Calculated properties

[PBE+D3] CeB6 [Pm-3m]: isotropic shear modulus = 124 GPa, isotropic Young's modulus = 300 GPa, isotropic Poisson's ratio = 0.215, elastic constant C11 = 501 GPa, elastic constant C12 = 12.7 GPa, elastic constant C13 = 12.7 GPa [experimental value: C11 473 GPa (CsCl-type), C12 19 GPa (CsCl-type)]
[r2SCAN+D4] Ga4SnS7 [Pc]: energy of formation = -0.78 eV per atom
[r2SCAN meta-GGA] auricupride (Cu3Au): elastic constant C33 = 201 GPa, elastic constant C44 = 74.0 GPa, elastic constant C66 = 74.0 GPa [experimental value: C44 68 GPa (L1_2, single crystal, 298 K)]
[evGW0] PbFCl-type BiOBr, structure relaxed with r2SCAN+rVV10: calculated least direct gap = 4.03 eV [experimental value: smallest direct gap 3.0 eV (293 K, optical absorption)]
[DFT (PBEsol)] A15 Mo3Ga [Pm-3n]: volume = 14.8 Å³ per atom [experimental value: volume 15.06 Å³/atom (30 K, diffraction)]
[r2SCANh] γ-CuBr: electronic permittivity = 4.45 [experimental value: electronic permittivity 4.08 (zincblende)]
[HSE06 hybrid DFT] rocksalt CaS [Fm-3m]: lattice constant a = 5.701 Å [experimental value: a = 5.7 Å (rock salt)]
[BLYP] t-ZrO2: calculated band gap = 4.02 eV [experimental value: band gap 5.8 eV (tetragonal)]